{"compound": "tetragonal AuAgCu2", "space_group": "P4/mmm", "method": "HISS", "frequency of the lowest Γ-point optical mode (negative values denote imaginary frequencies) [cm^-1]": 99.57}
{"compound": "monoclinic Ga2Te2BrI", "space_group": "Cm", "system": "in the unit cell of Al2Te2BrI", "method": "DD-r2SCANH", "calculated Eg (direct) [eV]": 2.430}
{"compound": "orthorhombic Pd3Sn", "space_group": "Pmmn", "method": "r2SCAN-L", "ΔEf [eV per atom]": -0.45}
{"compound": "orthorhombic Ta2Al3", "space_group": "Fdd2", "method": "PBEsol", "λe-ph": 0.976, "conduction-electron mean free path at room temperature [nm]": 1.837}
{"compound": "rhombohedral Hf3PtS7Te", "space_group": "R3m", "method": "r2SCAN+rVV10", "ΔEf [eV per atom]": -1.33}
{"compound": "rhombohedral Ge3InGaTe6", "space_group": "R3m", "method": "HSE06", "density of states within about 0.4 eV of the Fermi energy [states/eV per atom]": 0.227}
{"compound": "rhombohedral Sc2In2S", "space_group": "R-3m", "system": "ε_[11-20] = -1.5%, uniaxial", "method": "HSE06", "calculated VBM–CBM gap [eV]": 0.00}
{"compound": "tetragonal MgZn3Se4", "space_group": "P-4m2", "method": "HSE06", "calculated Eg (direct) [eV]": 2.664}
{"compound": "MgTe", "space_group": "F-43m", "method": "DSH", "calculated Eg (direct) [eV]": 3.733, "lab value": "band gap = 3.4 eV (zincblende, direct, low temperature)"}
{"compound": "Ga4NAs3", "space_group": "Amm2", "method": "PET-OMAD-S (machine-learned potential)", "volume [A^3/atom]": 19.6}
{"compound": "tetragonal Al2HfZn3", "space_group": "P4/mmm", "method": "PBEsol", "frequency of the lowest Γ-point optical mode (negative values denote imaginary frequencies) [cm^-1]": 96.75}
{"compound": "monoclinic KAgZn3S3O", "space_group": "Cm", "method": "HSE06", "ρ [g/cm3]": 4.170, "mean distance to the closest neighbouring atom [Å]": 2.296, "a [Å]": 13.46, "length of lattice vector b [Å]": 3.722, "c-axis length [Å]": 9.397, "angle β between the conventional lattice vectors a and c [deg]": 129.6}
{"compound": "monoclinic Sn3GeSe4", "space_group": "Pm", "system": "ε_[010] = -2.25%, uniaxial", "method": "rVV10", "ΔE vs. the undeformed cell [meV per atom]": 1.875, "stress along the uniaxial loading direction (positive for tension) [GPa]": -0.944}
{"compound": "monoclinic Ag2HgSiSe3Te", "space_group": "Cm", "method": "HSE06", "volume [A^3/atom]": 27.4}
{"compound": "rhombohedral InGa5BAs7", "space_group": "R3m", "system": "ε_[0001] = +3%, uniaxial", "method": "HISS", "calculated VBM–CBM gap [eV]": 0.38}
{"compound": "VNbSiGe", "space_group": "Pmm2", "system": "on the lattice of TiNbSiGe", "method": "PBEsol", "mean distance to the closest neighbouring atom [Å]": 2.635, "mean V-site bond distance (CN = 12) [Å]": 2.832}
{"compound": "chalcopyrite ZnGeAs2", "space_group": "I-42d", "system": "ε_biax = +3.6% in the (001) plane, all other strains zero", "method": "r2SCAN", "ΔE vs. the undeformed cell [meV per atom]": 26.51, "half-trace of the in-plane stress tensor (compression negative) [GPa]": 4.823}
{"compound": "cubic YScZnAg", "space_group": "F-43m", "method": "PBEsol", "density of states within about 0.2 eV of the Fermi energy [states/eV per atom]": 0.942, "Fermi velocity averaged over the Fermi surface [10⁵ m/s]": 3.344, "Drude ħω_p (rms average over x, y and z) [eV]": 4.271, "orientation-averaged ρλ product [10⁻¹⁶ Ω m²]": 11.59}
{"compound": "cubic VFe2Ga", "space_group": "Fm-3m", "method": "LDA", "density of states within about 0.2 eV of the Fermi energy [states/eV per atom]": 0.176, "Fermi velocity averaged over the Fermi surface [10⁵ m/s]": 2.195}
{"compound": "cubic NiV", "space_group": "Pm-3m", "system": "in the unit cell of MoV", "method": "HSEsol", "density of states within about 0.2 eV of the Fermi energy [states/eV per atom]": 0.487, "spin polarization near the Fermi level [%]": 98.49, "largest local spin magnetic moment μ_spin [Bohr magnetons]": 1.847}
{"compound": "cubic Pb7SnS8", "space_group": "Fm-3m", "method": "PET-OMat-S (machine-learned potential)", "compression modulus [GPa]": 51}
{"compound": "cubic BaSrZnSeO6", "space_group": "F-43m", "method": "HSE06", "calculated VBM–CBM gap [eV]": 1.75}
{"compound": "tetragonal GdVO4", "space_group": "P4/nbm", "method": "PBEsol", "volume [A^3/atom]": 11.8, "lab value": "GdVO4 (I41/amd): volume = 13.63 Å³/atom (diffraction)"}
{"compound": "hexagonal HfSe", "space_group": "P-6m2", "method": "r2SCAN", "density of states within about 0.2 eV of the Fermi energy [states/eV per atom]": 0.069, "isotropic shear modulus μ (Hill approximation) [GPa]": 84.26, "Hill Young's modulus EH [GPa]": 210.3, "second-order elastic constant C11 [GPa]": 208.5, "second-order elastic constant C12 [GPa]": 87.80, "second-order elastic constant C13 [GPa]": 102.9}
{"compound": "trigonal RbNaAg2Se2", "space_group": "P-3m1", "method": "LMBJ", "average electron effective mass [mₑ]": 0.19}
{"compound": "Th3P4-type Hf3N4", "system": "ε_[110] = -1.5%, uniaxial", "method": "PET-MAD-S 1.6 (machine-learned potential)", "frequency of the lowest Γ-point optical mode (negative values denote imaginary frequencies) [cm^-1]": 85.04}
{"compound": "rhombohedral HgIn4P4Se", "space_group": "R3m", "method": "GAM", "harmonic mean of the directional hole effective masses [mₑ]": 0.163}
{"compound": "orthorhombic Fr3CsBr4Cl4", "space_group": "Amm2", "method": "EV93", "remark": "doubtful", "harmonic mean of the directional hole effective masses [mₑ]": 1.408}
{"compound": "trigonal CsTlZrF6", "space_group": "P312", "method": "PBEsol", "average electron effective mass [mₑ]": 1.37}
{"compound": "hexagonal TiNiSb", "space_group": "P63mc", "method": "r2SCAN", "c-axis resistivity–mean free path product [10⁻¹⁶ Ω m²]": 10.19}
{"compound": "orthorhombic SrO2", "space_group": "Cmcm", "system": "ε_[100] = -3%, uniaxial", "method": "PBEsol", "calculated Eg (direct) [eV]": 2.872}
{"compound": "triclinic ZnIn3PTe2Se2", "space_group": "P1", "method": "r2SCAN+rVV10+SOC", "remark": "doubtful: it includes the strain energy of another functional's geometry", "ΔEf [eV per atom]": -0.53}